DFT results

formula; space group; case; observed; method; remark; result
Sc₃Mn₂PdGe₃; Amm2; -; -; r2SCAN; "not the ground state; doubtful"; volume per atom 17 A^3/atom
CuSn₂GaO₄; C2/m; F at the O position (F(O)) (next to 1 Ga and 3 Sn), 1 in 16; -; PBEsol; -; substitution energy E_sub 0.2 eV
BaZrN₂; P4/nmm; (1 0 0) face, 6.2 Å film; bulk BaZrN2 (P4/nmm): smallest direct gap 1.99 eV (298 K, diffuse reflectance); HSE12s; -; calculated minimum vertical band gap 1.781 eV
Ti₄Mo; P1̄; neutral Ti antisite on the Mo site (Ti(Mo)), 30-atom cell; -; PBEsol; -; average DOS within approximately ±0.4 eV of the Fermi level 1.513 states/eV per atom
ZrTaSn₂S₈; P2/m; Sb at the Sn position (Sb(Sn)) (site 2 of 2), 1 in 4; -; r2SCAN+D3(BJ); -; substitution energy E_sub 1.2 eV
Zr₃Ti₃Ge₂Si; P6̄2m; -; -; PET-MAD-S 1.6 (machine-learned potential); -; E_f -0.8 eV atom⁻¹
Mg₂NiAu₄; I4/mmm; neutral Ni vacancy (V(Ni)), 28-atom cell, from the pure elements; -; PET-OMat-S (machine-learned potential); -; formation enthalpy 0.9 eV
MAB phase Mo2AlB2; Cmmm; -; -; SOGGA; -; volume per atom 11 A^3/atom
PdNi₂Ge₂Si; P4mm; -; -; vdW-DF-cx; -; volume per atom 14 A^3/atom
Fe6Co; R-3m; (0001) surface, 11.3 Å film; -; PBEsol; -; E_vac − EF 4.2 eV
Mn₄CoNiAl₂; P4̄m2; -; -; PBEsol+DMFT; -; calculated Eg 0.0 eV
Ir2Pt; Cmcm; Zn substituting for Pt, 1 in 12; -; HSE06; -; substitution energy E_sub -0.9 eV
Sc₂HfIn₃; P4/mmm; (1 0 1) face, 12.2 Å film; -; PET-OMAD-S (machine-learned potential); -; surface energy per unit area 1.4 J/m2
Pb₅SnSe₆; Amm2; -; -; rev-vdW-DF2; doubtful; conduction-band effective mass 0.12 m_0
Ti₃Al₇; C2/m; (1 1 0) face, 15.0 Å film; -; LDA; -; average DOS within approximately ±0.2 eV of the Fermi level 0.513 states/eV per atom
CuZnP₂O₇; C2/c; -; -; HSE06; -; net magnetic moment μ 0.1 μB/atom
Ti₃Ni₃GeSi₂; -; film, in (101̄0) orientation,, about 10 Å thick (on the ordered crystal's own axes), with Sn for the outermost Si; -; PBEsol; -; average DOS within approximately ±0.2 eV of the Fermi level 0.923 states/eV per atom
Cd₄Hg₃Te₇; P1; neutral Hg vacancy (V(Hg)) (site 3 of 3), 28-atom cell, from the pure elements; -; WC; -; formation enthalpy 2.0 eV
HfPd₂Si₂; I4/mmm; neutral Pd antisite on the Hf site (Pd(Hf)), 25-atom cell; -; r2SCAN; -; average DOS within approximately ±0.4 eV of the Fermi level 0.453 states/eV per atom
ordered GeS₀.₂Se₀.₆Te₀.₂; R3m; (112̄0) face, 5.9 Å film; -; r2SCAN; -; E_vac − E_CBM 4.3 eV
Li₂Ba₂ZrS₅; C2/m; (0 1 0) face, 6.0 Å film; -; rVV10; -; calculated minimum vertical band gap 0.504 eV
Pt3Sn2; Cmcm; neutral Sn vacancy (8-fold site), 30-atom cell, Pt-rich; -; r2SCAN+D3(BJ)-ATM; -; formation enthalpy 1.2 eV
YCo2AlC; Cmcm; (100) surface, 5.7 Å film; -; PBEsol; -; E_vac − EF 4.3 eV
copper monoxide (CuO); P4₂/mmc; W at the Cu position (W(Cu)), 1 in 16; -; r2SCAN; -; average DOS within approximately ±0.4 eV of the Fermi level 0.643 states/eV per atom
B2 VRu; Pm-3m; Ni substituting for V, 1 in 16; -; r2SCAN; -; substitution energy E_sub -0.3 eV
ScTiRh; P4/nmm; -; -; PBEsol; -; average DOS within approximately ±0.4 eV of the Fermi level 1.011 states/eV per atom
YPd2Sn; -; (110) film, about 7 Å thick, with Au for the outermost Pd; -; rev-vdW-DF2; -; average DOS within approximately ±0.2 eV of the Fermi level 0.441 states/eV per atom
KHfBr₃; P6₃/mmc; -; -; r2SCAN; -; volume per atom 30 A^3/atom
LaIrAl3; -; (100) film, about 9 Å thick; -; PBEsol; -; "cell length a 4.262 angstrom; cell parameter along the b axis 10.88 angstrom; nearest-neighbor distance averaged over all atoms 2.575 angstrom; thickness d from the bottommost to the topmost atom 6.875 angstrom"
Rb₂ZrCl₂I₄; C2/m; Hf at the Zr position (Hf(Zr)), 1 in 4; -; r2SCAN+D3(BJ); doubtful: it includes the strain energy of another functional's geometry; substitution energy E_sub 0.1 eV
Ba₂YB₂O₆Cl; P2₁/m; -; -; r2SCAN+rVV10; -; "calculated widest gap in the density of states around EF 4.675 eV; calculated energy of the lowest unoccupied state relative to the highest occupied state 4.675 eV"
VAl2Cl8; C2/c; neutral V-on-Al antisite, 44-atom cell; -; M06-SX; -; "calculated widest gap in the density of states around EF 3.293 eV; calculated energy of the lowest unoccupied state relative to the highest occupied state 3.293 eV; total spin magnetic moment of the cell 14 μB; largest on-site spin moment 2.715 μB"